With r2SCAN, we obtain for Ca₂CoH₅ (I4mm) (gap: HSE06, wavelength: 589, thickness: 500) a calculated Kane energy at the minimum direct band gap of 0.32 eV. When Dy3InN (Pm-3m) is measured, the volume is 21.92 Å³/atom (diffraction). Calculations on Dy3InN (Pm-3m) with r2SCAN yield a volume per atom of 22 Å³/atom. Calculations on half-Heusler ZrCoSb with r2SCAN yield a density ρ of 8.09 g/cm³, an energy relative to competing phases of -222 meV/atom and a cohesion energy of 5.09 eV atom⁻¹. With r2SCAN, we obtain for V5B2Te (I4/mcm) an E_f of -0.5 eV atom⁻¹.